Computed values

Compound  Space group  System  Method  Calculated Eg (direct) [eV]  measured
AsGa3P2  P3m1  -  GW (G0W0 from PBE)  2.261  -
α-SnCN2H5I3  Amm2  uniaxial strain ∥ [010]: +1.5%  HSE06@PBE  1.208  -
ordered Hf0.5Zr0.5O2  P-4m2  (100) in-plane biaxial strain of +1.5%  DFT-HSE06  5.978  -
KTeTl  Pnma  -  DFT-HSE06  1.425  -
Al2AsSb  R3m  +3% shear strain between [1-100] and [0001]  HSE06@PBE  1.176  -
HfO8TiZr2  C222  uniaxially strained by +1.6% along [001], zero transverse strain  PBEsol0  5.224  -
Cd3Mg2Te6Zn  C222  uniaxial strain ∥ [100]: -0.5%  HSE06@PBE  1.990  -
Ga3InSSe3  P3m1  (0001) in-plane biaxial strain of -1.2%  DFT (LDA)  0.792  -
Cl4CsLa  R-3m  1.5 GPa  DFT-HSE06  6.231  -
Ta2O5  I4/mmm  -  DFT-HSE06  3.135  Ta2O5 (Amm2): band gap 4.0 eV (powder, diffuse reflectance)
4H-ZnSe  P63mc  -  GW (G0W0 from PBE)  2.345  ZnSe (zincblende, F-43m): band gap 2.82 eV (0 K)
GaInN4Sc2  P2/m  -  PW91  1.876  -